First-principles data

We ran MACE-MPA-0 (machine-learned potential) on Fe2PtPd3Ir2 (space group Pmmm) and found that its average volume per atom is 14.5 Å³ per atom. We ran GGA-PBEsol on Ga2S3 (space group Cm) (+1.6% uniaxial strain parallel to [001]) and found that its average volume per atom is 23.9 Å³ per atom. In the lab, unstrained Ga2S3 (Cc) shows a volume of 21.34 Å³/atom (294 K, diffraction). When CdRhCl6 (space group R-3) is calculated with SevenNet-0 (machine-learned potential), the average volume per atom is 24.1 Å³ per atom. When NbP2 (space group C2/m) ((010) plane strained biaxially by -2%) is calculated with GGA-PBEsol, the average volume per atom is 15.2 Å³ per atom. We ran LDA on Ca2AgPt3 (space group R-3m) and found that its average volume per atom is 18.3 Å³ per atom. When BaTiO3 (space group P63/mmc) is calculated with r²SCAN, the average volume per atom is 14.7 Å³ per atom. Experiment gives BaTiO3 (R3m) a volume of 12.85 Å³/atom (diffraction). When C3H9ClSn (space group P21/m) (at 4 GPa) is calculated with HSE06+D3, the average volume per atom is 9.2 Å³ per atom. When CrPt5 (space group Pm) (+2.4% uniaxial strain along [010]) is calculated with HSE03, the average volume per atom is 15.5 Å³ per atom. We ran r²SCAN on ScRh2CoB (space group P4/mmm) and found that its average volume per atom is 13.1 Å³ per atom. We ran MACE-MPA-0 (machine-learned potential) on La2Fe17 (space group R-3m) ((0001) plane strained biaxially by +2%) and found that its average volume per atom is 14.6 Å³ per atom. When HgMg2S2Te (space group P3m1) is calculated with r²SCAN, the average volume per atom is 26.9 Å³ per atom. When Ag3AuIn8 (space group I4/m) is calculated with GGA-PBEsol, the average volume per atom is 21.8 Å³ per atom. We ran GGA-PBEsol on CoNiAgSb4 (space group C2/m) ((010) plane strained biaxially by -1%) and found that its average volume per atom is 19.9 Å³ per atom. When CaSnCl4 (space group C2/m) is calculated with rev-vdW-DF2, the average volume per atom is 28.6 Å³ per atom. When MgCd2Te3 (space group Imm2) is calculated with r²SCAN, the average volume per atom is 34.7 Å³ per atom. We ran r²SCAN on Ba3Be3As2PH3 (space group R3) and found that its average volume per atom is 18.1 Å³ per atom.